First-principles data

| Formula | Symmetry | Case | Functional | Remark | Result | measured |
|---|---|---|---|---|---|---|
| Zr4N4SO | No. 8 | keeping the Ti4N4SO lattice | HSE06 | doubtful: a control may not isolate what it is meant to, or may not be quite as described | calculated minimum direct band gap 3.667 eV | - |
| TiO2(B) | - | under biaxial strain of +1.2% in the (010) plane | GFN1-xTB (tight binding) | - | V/N 11 Å3/atom | unstrained TiO2 (P42/mnm): volume 10.41 Å³/atom (diffraction) |
| FeCo3GeSi3 | No. 146 | - | PET-OMat-S (machine-learned potential) | - | V/N 11 Å3/atom | - |
| CdCl2 | No. 166 | under biaxial strain of +1.5% in the (0001) plane | LDA | - | calculated E_gap 3.2 eV | unstrained CdCl2 (R-3m): band gap 6.4 eV (single crystal, near-normal-incidence reflectance) |
| TaPtSe4 | No. 10 | - | PET-OMat-S (machine-learned potential) | doubtful: it includes the strain energy of another functional's geometry | formation energy from the elements -0.5 eV per atom | - |
| Ca3Ga2O5Cl2 | No. 139 | uniaxial strain ε = +2% along [110] | PBE+D3(BJ) | - | V/N 14 Å3/atom | - |
| AgBF4 | No. 63 | keeping the NaBF4 lattice | PBEsol | - | lowest optical phonon frequency at Γ (imaginary shown as negative) -28.58 cm^-1; ⟨ε∞⟩ 2.327; polarization-averaged long-wavelength refractive index 1.526 | - |
| ZrTiPd2Sn2 | No. 115 | at 2 GPa | PBE | - | V/N 21 Å3/atom | - |
| ScIn2GaO6 | No. 146 | under biaxial strain of -0.75% in the (0001) plane | PBE | - | effective mass of electrons 0.28 m_0 | - |
| alpha-cristobalite SiO2 | No. 92 | - | PBE | - | Hill-averaged shear modulus GH 41.14 GPa; VRH Young's modulus 66.23 GPa; elastic modulus C11 58.33 GPa; elastic modulus C12 2.74 GPa; elastic modulus C13 -5.75 GPa; elastic modulus C33 46.19 GPa | shear modulus 39.1 GPa (single crystal, Brillouin scattering), Young's modulus 65.2 GPa (low cristobalite), C11 59.4 GPa (Brillouin scattering), C12 3.8 GPa (Brillouin scattering), C13 -4.4 GPa (single crystal, Brillouin scattering), C33 42.4 GPa (single crystal, Brillouin scattering) |
| CdInGe | No. 216 | - | r2SCAN | - | V/N 25 Å3/atom | - |
| NaLiLa2Se4 | P4/mmm | - | PBE | - | elastic modulus C33 150.1 GPa; elastic modulus C44 16.55 GPa; hole effective mass mh* harmonically averaged over directions 0.855 m_0 | - |
| VC | No. 225 | keeping the NbC lattice | PBEsol | - | near-Fermi-level density of states (DOS, window half-width ≈ 0.2 eV) 0.776 states/eV per atom; average band velocity magnitude at EF 3.668 10⁵ m/s; maximum site-projected spin moment 0.001 μ_B | - |
| AlB5As6 | No. 38 | - | GFN1-xTB (tight binding) | - | lowest optical phonon frequency at Γ (imaginary shown as negative) -252.2 cm^-1 | - |
| HfTi4N5 | No. 166 | uniaxial strain ε = +1.5% along [11-20] | PBE | - | near-Fermi-level density of states (DOS, window half-width ≈ 0.2 eV) 0.418 states/eV per atom; E(ε) − E(0) 2.814 meV/atom; uniaxial normal stress (compression negative) 6.038 GPa | - |
| Cu | Fm-3m | - | rVV10 | doubtful | Hill-averaged shear modulus GH 49.36 GPa; VRH Young's modulus 132.6 GPa; elastic modulus C11 174.6 GPa; elastic modulus C12 123.8 GPa; elastic modulus C44 76.87 GPa; isotropic Poisson ratio (VRH) 0.343 | shear modulus 44.1 GPa (291 K), Young's modulus 130 GPa (fcc), C11 168 GPa (single crystal, 300 K), C12 122.5 GPa (fcc), C44 75.7 GPa (fcc), Poisson's ratio 0.34 (fcc, 298 K) |